* RbCl (space group R3m): HSE06+BSE Eb (lowest direct exciton) 1.050 eV, photon energy of the first optically allowed exciton resonance 4.957 eV, 589 nm refractive index with excitonic contributions included 1.680 [experimental value: RbCl (Fm-3m): refractive index 1.494 (powder, at 589 nm, grain immersion in white light)]
* BiPO₄ (space group I4₁/amd): HSE06+BSE Eb (lowest direct exciton) 0.641 eV, photon energy of the first optically allowed exciton resonance 5.452 eV, onset of the high-absorption region (α ≥ 10/μm) 5.223 eV, reflectance at 589 nm 12.99 %, RI at 589 nm 2.127
* C₆H₁₆ClN (space group P31c), at 0.5 GPa: HSE06+BSE Eb (lowest direct exciton) 1.512 eV, photon energy of the first optically allowed exciton resonance 6.015 eV, 589 nm refractive index with excitonic contributions included 1.697
* NaLiGeTeO6 (space group R3), -2% biaxial strain in the (0001) plane: G0W0+BSE Eb (lowest direct exciton) 1.219 eV, photon energy of the first optically allowed exciton resonance 5.599 eV, 589 nm refractive index with excitonic contributions included 1.778